With revPBE+D3(BJ), we obtain for HgLu2O4 (I4/mmm) a density of states within about 0.2 eV of the Fermi level of 0.077 states/eV per atom.
Calculations on YAgOS (Pmm2, no. 25) with DFT-PBE yield an electron effective mass of 0.47 m_e.
Calculations on Mg2GeSiN4 (Pc) (+1.5% shear strain between [100] and [010]) with DFT-r2SCAN yield a hole mass (harmonic mean over directions) of 1.671 m_e, an energy relative to the unstrained cell of 0.683 meV/atom and a shear stress of 1.281 GPa.
Calculations on CoNiSi2 (Pmn21) (-1.5% biaxial strain in the (100) plane) with PET-OMAD-S (machine-learned potential) yield a volume of 11.6 Å³/atom.
With DFT-PBE, we obtain for SiSbAsO₇ (P6₃, no. 173) (pressure: 5 GPa) a hole mass (harmonic mean over directions) of 2.154 m_e.
With vdW-DF, we obtain for NiSnTe₂ (R3̄m, no. 166) a formation energy of -0.02 eV/atom.
With PW91, we obtain for CuAu-ordered GaAs₀.₅P₀.₅ (P4̄m2, no. 115) ((001) plane strained biaxially by -4.5%) a hole mass (harmonic mean over directions) of 0.138 m_e, an energy relative to the unstrained cell of 37.55 meV/atom and a mean in-plane stress, positive in tension of -6.380 GPa.
Calculations on ordered Ge₀.₂₅Sn₀.₇₅S₀.₇₅Se₁.₂₅ (P3m1, no. 156) with HSE03 yield a calculated smallest direct gap of 0.913 eV.
Calculations on wurtzite CdTe (P6₃mc, no. 186) with Stillinger-Weber (force field) yield a lowest optical phonon at the zone centre (negative if imaginary) of 53.36 cm⁻¹.
Calculations on Ni2AuIn3 (Cmmm) (+2% uniaxial strain along [010], other dimensions held) with DFT-PBE yield a mean distance to the nearest neighbour of 2.712 Å, a shortest distance from Au to its first shell of neighbours of 2.733 Å and a longest distance from Au to its first shell of neighbours of 2.890 Å.
Calculations on CdSe (Fm-3m) with PW91 yield a volume of 23.4 Å³/atom. Experiment gives CdSe (P63mc) a volume of 28.05 Å³/atom (diffraction).
With rev-vdW-DF2, we obtain for Sn₂TiS₃Se₃ (P3m1, no. 156) a formation energy of -0.68 eV/atom.